{"compound": "C₁₀H₈Cl₂F₂N₂Pt", "space_group": "P-1, triclinic", "system": "at 0.5 GPa", "method": "DD-RSH-CAM", "computed E_gap [eV]": 5.64}
{"compound": "Pd2Se3", "space_group": "R-3m", "system": "at 2 GPa", "method": "LDA", "computed E_gap [eV]": 0.00}
{"compound": "ordered Ge₀.₅Sn₀.₂₅Si₀.₂₅O₂", "space_group": "Pmmm, orthorhombic", "method": "evGW0@PBEsol", "computed E_gap [eV]": 4.10}
{"compound": "MgZnCo4S8", "space_group": "F-43m", "system": "-3% biaxial strain in the (111) plane, other dimensions held", "method": "evGW@r2SCAN", "remark": "doubtful: the k-points may have missed a band edge, or a crossing of bands", "computed E_gap [eV]": 1.68}
{"compound": "Ba3SrTaNbO9", "space_group": "P3m1", "system": "+3% biaxial strain in the (0001) plane, other dimensions held", "method": "GGA-PBEsol", "computed E_gap [eV]": 3.02}
{"compound": "TaAsP", "space_group": "P2/c, monoclinic", "method": "HLE16", "computed E_gap [eV]": 0.00}
{"compound": "Hf₄TiAl₃", "space_group": "Fmmm, orthorhombic", "method": "optPBE-vdW", "computed E_gap [eV]": 0.00}
{"compound": "PbCd₄S₃Se₂", "space_group": "Imm2, orthorhombic", "method": "r²SCAN", "computed E_gap [eV]": 1.30}
{"compound": "MgHg₂Zn₃S₆", "space_group": "Pmm2, orthorhombic", "system": "at 2 GPa", "method": "GW (G₀W₀@HSE06)", "computed E_gap [eV]": 2.42}
{"compound": "NaHCl2", "space_group": "Pnnm", "system": "+1.5% uniaxial strain along [010]", "method": "r²SCAN", "computed E_gap [eV]": 6.42}
{"compound": "InBr", "space_group": "Cmcm, orthorhombic", "method": "GW (G₀W₀@PBE)", "computed E_gap [eV]": 1.31, "observed": "band gap 2.13 eV (single crystal, 2 K, wavelength-modulated absorption)"}
{"compound": "Ti₂InN", "space_group": "P6₃/mmc, hexagonal", "system": "+3% biaxial strain in the (0001) plane", "method": "GGA-PBEsol", "computed E_gap [eV]": 0.00, "observed": "unstrained Ti2InN (Cr2AlC type, P63/mmc): band gap 0 eV (a metal, no gap)"}
{"compound": "Na₂FeGeS₄", "space_group": "C2, monoclinic", "system": "spins parallel", "method": "SOGGA", "computed E_gap [eV]": 0.00}
{"compound": "BaPb₂Te₃", "space_group": "P-3m1, trigonal", "system": "+1% biaxial strain in the (0001) plane, other dimensions held", "method": "LDA", "computed E_gap [eV]": 1.17}
{"compound": "Nb₂CoCu", "space_group": "I4/mmm, tetragonal", "system": "-3% uniaxial strain along [110]", "method": "r²SCAN", "computed E_gap [eV]": 0.00}
{"compound": "AgAlS₂", "space_group": "Pna2₁, orthorhombic", "method": "HSE", "computed E_gap [eV]": 3.31, "observed": "AgAlS2 (I-42d): band gap 3.13 eV (single crystal, room-temperature gap)"}